Within DFT-HSE06, a 2D sheet of ordered NbS1.5Te0.5 (remark: doubtful: this k-mesh is coarse for a metal) is found to have a work function Φ of 5.27 eV.
Within DFT-PBEsol, Cu2AuAg in Pmm2 is found to have an atomic volume of 14.4 Å³/atom.
wurtzite CdSe (+1.5% [11-20] uniaxial strain) was studied in DFT-PBE, where its atomic volume equals 30.2 Å³/atom. Measurements on unstrained CdSe (P63mc) find a volume of 28.05 Å³/atom (diffraction).
Within HSE06+D3(BJ)-ATM, LuSiGeNbO8 in I-4m2 (at 8 GPa) is found to have a computed minimum direct energy gap of 4.763 eV.
Within PET-MAD-S 1.6 (machine-learned potential), Bi2O3 in P-3m1 is found to have an atomic volume of 15.3 Å³/atom. Experimentally, Bi2O3 (P-421c) has a volume of 16.91 Å³/atom (diffraction).
Within DFT-r2SCAN, IrSi in Pm-3m (at 1.5 GPa) is found to have an atomic volume of 13.2 Å³/atom. As measured, IrSi (Pnma) at ambient pressure has a volume of 13.99 Å³/atom (diffraction).
Within DFT-PBEsol, tetragonal Mo2N (ε_biax = -1% in the (001) plane) is found to have an a-axis length of 4.174 angstrom, a lattice constant c of 8.040 angstrom, a D_calc of 9.765 g/cc, an average nearest-neighbour interatomic distance of 2.085 angstrom, a shortest N–X distance (X in the first shell) of 2.085 angstrom and a maximum first-shell bond length around nitrogen of 2.088 angstrom. Experiment gives unstrained Mo2N (β, tetragonal, I41/amd) a = 4.204 Å and a density of 9.3 g/cm³.
A sheet of W2Mo2Se3STe4 (+1.5% biaxial strain in its plane) was studied in DFT-PBE, where its hole effective mass mh* harmonically averaged over directions equals 6.727 mₑ, its energy relative to the unstrained structure equals 5.312 meV per atom and its average in-plane stress (tensile positive) equals 1.707 N/m.